Calculated properties

| Crystal | Symmetry | Case | Method | Largest spin moment on one atom [μB] | measured |
|---|---|---|---|---|---|
| Ca3CoGe2O8 | C2/c | - | DFT-r2SCAN | 2.700 | - |
| Bi2MnAlO6 | P4/mmm | pressurized to 8 GPa | DFT-HSE06 | 3.241 | - |
| Cr7Hg4Zn2Al2 | Fd-3m | - | DFT-PBE | 3.330 | - |
| Cu2Mn3SbO8 | R-3m | - | DFT-r2SCAN | 4.050 | - |
| CdNi4O7 | C2/c | - | PBE+U | 2.000 | - |
| rutile NiF2 | P42/mnm | biaxial ε_∥ = -2.4%, (001) plane | LAK | 1.756 | unstrained NiF2 (tetragonal, P42/mnm): ordered moment 2 μB (for Ni, 23 K) |
| KV8O13 | P1 | - | PBE+U | 1.870 | - |
| FePO4 | Cmcm | ferromagnetic | LDA+U | 4.219 | FePO4 (Pnma): ordered moment 4.15 μB (for Fe, at 2 K, by neutron diffraction, on a powder) |
| CsCrW2O8 | Pccm | - | PBE+U | 2.930 | - |
| Mn2SbPSe6 | - | freestanding sheet | DFT-PBE | 3.708 | - |
| LaYCr2O6 | R3 | - | DFT-PBE | 2.526 | - |
| RbNiFeF6 | C2/c | - | DFT-r2SCAN | 4.260 | - |